{"compound": "B₆S", "space_group": "Pbcm", "method": "diffusion Monte Carlo on cohesion (with LDA's fixed nodes)", "DMC cohesive energy [eV atom⁻¹]": 5.88}
{"compound": "BAs", "space_group": "P6₃/mmc", "system": "no spin", "method": "r2SCAN+rVV10", "volume per atom [Å³/atom]": 20, "lab value": "BAs (F-43m): volume = 13.63 Å³/atom (diffraction)"}
{"compound": "BaMnFe4O8", "space_group": "P-31m", "method": "HSE06", "formation enthalpy [eV atom⁻¹]": -2.0}
{"compound": "LiMg₂CoFeS₅", "space_group": "P1", "method": "r²SCAN", "modulus of rigidity [GPa]": 20, "E-modulus [GPa]": 53}
{"compound": "AlGe3N5", "space_group": "Pmn21", "method": "r²SCAN", "total magnetic moment per atom [Bohr magnetons per atom]": 0.0}
{"compound": "CaGa2WTe6", "space_group": "P-1", "method": "r²SCAN", "mass density [g/cm³]": 5.68, "decomposition energy ΔE_d (compound minus competing phases) [meV/atom]": 61, "cohesive energy (E_coh) [eV atom⁻¹]": 3.50, "electronic density of states at the Fermi level N(E_F) [per eV per atom]": 0.05}
{"compound": "Sb₂B₃N₃TeBr", "space_group": "P321", "method": "r2SCAN+rVV10", "total magnetic moment per atom [Bohr magnetons per atom]": 0.0}
{"compound": "kesterite-type Cu₂MgSnS₄", "method": "r2SCAN+rVV10", "modulus of rigidity [GPa]": 26, "E-modulus [GPa]": 71}
{"compound": "MgGa2GeMo2O10", "space_group": "P2/c", "method": "r²SCAN", "formation enthalpy [eV atom⁻¹]": -2.0}
{"compound": "MgCr₆ZnN₂", "space_group": "Fm3̄m", "method": "a learned potential, on a structure that the potential relaxed and DFT didn't", "volume of the MLFF-optimized structure without DFT optimization [Å³/atom]": 11.85, "MLIP formation energy (MLIP-relaxed structure, no DFT relaxation) [eV atom⁻¹]": -0.102, "MLP-predicted formation energy with respect to competing phases for a structure relaxed by the MLP only, without DFT [meV/atom]": 193}
{"compound": "Hf₂Zr₂Mo₃Mn₅", "space_group": "P6̄m2", "method": "r²SCAN", "formation enthalpy [eV atom⁻¹]": -0.2}
{"compound": "Ca3Ru", "space_group": "P-3m1", "method": "r²SCAN", "maximum local moment m_max [Bohr magnetons]": 0.06, "magnetization [T]": 0.00, "magnitude of the spin polarization at the Fermi level [%]": 0.00}
{"compound": "BaIn₂Ge₂As₂", "space_group": "R3̄m", "system": "start: HSE06", "method": "G0W0@HSE06 with spin-orbit coupling", "G0W0 class margin [eV]": 0.53, "E_inv (G0W0, negative for inverted bands) [eV]": -0.53, "lasting inversion energy E_inv at the G_0W_0 level [eV]": -0.53}
{"compound": "Ta2WO5I6", "space_group": "C2", "system": "no spin", "method": "r2SCAN+D4", "calculated minimum direct energy gap [eV]": 0.49}
{"compound": "Sc₅Pd₂Bi", "space_group": "I4/mcm", "method": "r²SCAN", "volume per atom [Å³/atom]": 22}
{"compound": "YV₄O₈", "space_group": "P2₁/c", "method": "r²SCAN", "modulus of rigidity [GPa]": 85, "E-modulus [GPa]": 223}
{"compound": "Re₃MnC", "space_group": "P6₃mc", "method": "r²SCAN", "total magnetic moment per atom [Bohr magnetons per atom]": 0.0}
{"compound": "Cs₂HgSn", "space_group": "Cmcm", "system": "(100) slab", "method": "r²SCAN", "specific surface energy [J/m2]": 0.2}
{"compound": "SrSiAs2", "space_group": "I-42d", "system": "(211) surface", "method": "r²SCAN", "specific surface energy [J/m2]": 0.7}
{"compound": "KTa₁₀W₄₀Te₁₀", "space_group": "I4/m", "method": "r²SCAN", "volume per atom [Å³/atom]": 20}
{"compound": "VO", "space_group": "C2/m", "method": "r2SCAN+U", "bulk elastic modulus [GPa]": 172}
{"compound": "Cs₃HSe₂O₈ phase III", "method": "r²SCAN", "mass density [g/cm³]": 4.16, "decomposition energy ΔE_d (compound minus competing phases) [meV/atom]": -5, "cohesive energy (E_coh) [eV atom⁻¹]": 3.68}
{"compound": "La₃Ag₃Al₂", "space_group": "P2₁/m", "method": "r²SCAN", "mass density [g/cm³]": 6.50, "decomposition energy ΔE_d (compound minus competing phases) [meV/atom]": 16, "cohesive energy (E_coh) [eV atom⁻¹]": 3.83, "electronic density of states at the Fermi level N(E_F) [per eV per atom]": 0.56}
{"compound": "HgGeMoBr6", "space_group": "P-1", "method": "r2SCAN+rVV10", "mass density [g/cm³]": 4.83, "decomposition energy ΔE_d (compound minus competing phases) [meV/atom]": 23, "cohesive energy (E_coh) [eV atom⁻¹]": 2.82}
{"compound": "CsSr₄YAs₄", "space_group": "Pmn2₁", "method": "r²SCAN", "total magnetic moment per atom [Bohr magnetons per atom]": 0.0}
{"compound": "ZrVGe₂", "space_group": "Pbam", "method": "PET-OMat, harmonic, on a structure that the potential relaxed and DFT didn't", "frequency of the softest zone-centre optic mode with a machine-learning interatomic potential (negative when imaginary) [cm^-1]": 58, "ω_max(Γ) (MLIP, no LO-TO splitting) [cm^-1]": 317, "MLIP-predicted frequency of the softest cell-doubling mode (negative for an unstable mode) [cm^-1]": 51, "frequency of the most unstable phonon mode with a machine-learned interatomic potential (negative, or 0 if all modes are stable) [cm^-1]": 0, "phonon ω_max (MLIP) [cm^-1]": 320, "average phonon frequency from a machine-learning interatomic potential [cm^-1]": 183}
{"compound": "LiAsN2", "space_group": "I-42d", "method": "AFQMC on cohesion (against r2SCAN)", "auxiliary-field quantum Monte Carlo correction to the cohesive energy [eV atom⁻¹]": 0.11}
{"compound": "Be₂Al₃BO₈", "space_group": "P2₁/m", "method": "HSE06", "calculated band gap E_g [eV]": 8.6}
{"compound": "HgInTe2", "space_group": "R-3m", "method": "the relaxation of a second structure type (r2SCAN+rVV10)", "DFT E_g(chalcopyrite) − E_g(original phase) [eV]": 0.00, "relative volume change on going to the chalcopyrite phase [%]": 33.3}
{"compound": "cubic FeGe", "method": "PBEsol", "maximum local moment m_max [Bohr magnetons]": 1.09, "magnetization [T]": 0.49, "magnitude of the spin polarization at the Fermi level [%]": 82, "FM stabilisation energy against the most favourable competing order [meV per magnetic atom]": 24, "lab value": "ordered moment = 1 μB (for Fe), net moment = 0.5 μB/atom (on a bulk sample)"}
{"compound": "Zn₂WO₅", "space_group": "C2", "method": "r²SCAN", "total magnetic moment per atom [Bohr magnetons per atom]": 0.0}
{"compound": "Hg₄SiO₄", "space_group": "C2/m", "method": "r2SCAN+rVV10", "volume per atom [Å³/atom]": 17}